{"formula": "PtSeTe", "sg": "P3m1", "case": "pressurized to 2 GPa", "xc": "optB88-vdW", "mean atomic volume [Å³/atom]": 23.1}
{"formula": "8H-ZnS", "case": "ε_biax = +0.5% in the (10-10) plane", "xc": "Stillinger-Weber (force field)", "mean atomic volume [Å³/atom]": 19.8, "experimental value": "unstrained ZnS (8-layer polytype, P63mc): volume 19.71 Å³/atom (diffraction)"}
{"formula": "PdNiGeSi", "sg": "Pmn21", "case": "ε_biax = +1% in the (100) plane", "xc": "r2SCAN", "mean atomic volume [Å³/atom]": 14.1}
{"formula": "Cu2MnPbTe4", "sg": "I-42m", "case": "pressurized to 4 GPa", "xc": "MACE-MPA-0 (machine-learned potential)", "mean atomic volume [Å³/atom]": 28.1}
{"formula": "Ba2ZrFeO6", "sg": "Fm-3m", "case": "at 6 GPa", "xc": "PBE", "remark": "doubtful", "mean atomic volume [Å³/atom]": 12.8}
{"formula": "K2AuAs", "sg": "Cmcm", "case": "+1% biaxial strain in the (001) plane", "xc": "PBE", "mean atomic volume [Å³/atom]": 30.9}
{"formula": "Zn2GaAl3O8", "sg": "Cm", "case": "-3% [001] uniaxial strain", "xc": "PBE", "mean atomic volume [Å³/atom]": 10.3}
{"formula": "ZnSnH6", "sg": "R-3m", "case": "pressurized to 20 GPa", "xc": "PET-OMat-S (machine-learned potential)", "mean atomic volume [Å³/atom]": 6.9}
{"formula": "CaZrFe4", "sg": "F-43m", "xc": "MACE-MPA-0 (machine-learned potential)", "mean atomic volume [Å³/atom]": 15.4}
{"formula": "lanarkite (Pb2SO5)", "case": "-1% [010] uniaxial strain", "xc": "MACE-MPA-0 (machine-learned potential)", "mean atomic volume [Å³/atom]": 16.7, "experimental value": "unstrained Pb2SO5 (C2/m): volume 15.39 Å³/atom (diffraction)"}
{"formula": "hexagonal close-packed Pd", "xc": "GFN1-xTB (tight binding)", "mean atomic volume [Å³/atom]": 15.9, "experimental value": "Pd (Fm-3m): volume 14.75 Å³/atom (diffraction)"}
{"formula": "NbAg", "sg": "R-3m", "xc": "PBE", "mean atomic volume [Å³/atom]": 17.9}
{"formula": "NbMo3S6Se2", "sg": "Pm", "xc": "PBE+D3(BJ)", "mean atomic volume [Å³/atom]": 18.2}
{"formula": "Zr3Mn8Si", "sg": "P3m1", "case": "-2.4% uniaxial strain along [0001]", "xc": "CHGNet 0.3.0 (machine-learned potential)", "mean atomic volume [Å³/atom]": 13.6}
{"formula": "Ca2Ni6P5", "sg": "I4/mmm", "case": "at 2 GPa", "xc": "r2SCAN", "mean atomic volume [Å³/atom]": 13.3}
{"formula": "PbGeSe2", "sg": "P4mm", "xc": "rVV10", "mean atomic volume [Å³/atom]": 27.6}
{"formula": "Hg4ZnS5", "sg": "R3m", "xc": "BLYP", "mean atomic volume [Å³/atom]": 27.4}
{"formula": "Cr", "sg": "Im-3m", "case": "at 9 GPa", "xc": "PBEsol", "mean atomic volume [Å³/atom]": 10.8, "experimental value": "Cr (Im-3m) at ambient pressure: volume 11.99 Å³/atom (diffraction)"}
{"formula": "Mo3ReS8", "sg": "Pmm2", "case": "-2% biaxial strain in the (010) plane", "xc": "GFN1-xTB (tight binding)", "remark": "doubtful: it relaxed to a cell whose proportions differ from the given one's by over 8%", "mean atomic volume [Å³/atom]": 17.1}
{"formula": "SiO2", "sg": "P6322", "xc": "SevenNet-0 (machine-learned potential)", "mean atomic volume [Å³/atom]": 16.3, "experimental value": "SiO2 (P3221): volume 12.57 Å³/atom (diffraction)"}
{"formula": "MnFePd6", "sg": "Fm-3m", "xc": "PBE", "mean atomic volume [Å³/atom]": 14.9}
{"formula": "TiWO5", "sg": "I4mm", "case": "at 8 GPa", "xc": "PET-OMAD-S (machine-learned potential)", "mean atomic volume [Å³/atom]": 16.3}
{"formula": "MnZnTe2", "sg": "P-4m2", "case": "+0.75% biaxial strain in the (001) plane", "xc": "PBEsol", "mean atomic volume [Å³/atom]": 28.6}
{"formula": "ScMg2Se3F", "sg": "P-6m2", "xc": "CHGNet 0.3.0 (machine-learned potential)", "mean atomic volume [Å³/atom]": 19.0}